DFT results

When CGe2Si5 (space group Pmm2) is calculated with LDA, the mean atomic volume is 17.6 Å^3/atom. When SiGe3O8 (space group C2) is calculated with r²SCAN, the mean atomic volume is 14.5 Å^3/atom. When Na8Se3S (space group Pm-3m) is calculated with PET-MAD-S 1.6+D3(BJ) (machine-learned potential), the mean atomic volume is 24.4 Å^3/atom. When CuNiO2 (space group Pmmm) is calculated with N12, the mean atomic volume is 8.9 Å^3/atom. When Cd2Mg2SSe3 (space group P3m1) (-1% biaxial strain in the (11-20) plane) is calculated with r²SCAN, the mean atomic volume is 26.4 Å^3/atom. We ran Stillinger-Weber (force field) on Hg4CdSe2Te3 (space group Imm2) (+0.5% biaxial strain in the (010) plane) and found that its mean atomic volume is 31.5 Å^3/atom. We ran PET-OMAD-S (machine-learned potential) on scandium indium nitride (Sc3In2N5) (space group Immm) and found that its mean atomic volume is 11.7 Å^3/atom. We ran LDA on Sn2GeSe3 (space group P3m1) (+1.6% biaxial strain in the (11-20) plane) and found that its mean atomic volume is 24.8 Å^3/atom. When MoMn2Al intermetallic (space group Fm-3m) (-4.5% biaxial strain in the (001) plane) is calculated with r²SCAN (remark: doubtful), the mean atomic volume is 14.1 Å^3/atom. When Al4P2AsSb (space group Amm2) is calculated with N12, the mean atomic volume is 22.4 Å^3/atom. We ran r2SCAN0 on Cu2S (space group Pn-3m) and found that its mean atomic volume is 20.0 Å^3/atom. In the lab, Cu2S (P43212) shows a volume of 15.02 Å³/atom (diffraction). When lanthanum palladium lead silicide (LaPdPb2Si) (space group I4mm) is calculated with HSE06, the mean atomic volume is 24.5 Å^3/atom. We ran HISS on Ag3SbO4 (space group P-43n) and found that its mean atomic volume is 15.6 Å^3/atom. When Si2CN4 (space group Aea2) (+1.2% uniaxial strain along [100]) is calculated with GFN1-xTB (tight binding), the mean atomic volume is 14.4 Å^3/atom. When Mn4Al4Si3Ge (space group I4mm) is calculated with HSE06 (remark: doubtful), the mean atomic volume is 15.6 Å^3/atom. When Sn2Cd2P3Sb (space group C2) (+4.5% biaxial strain in the (010) plane) is calculated with HISS, the mean atomic volume is 28.1 Å^3/atom.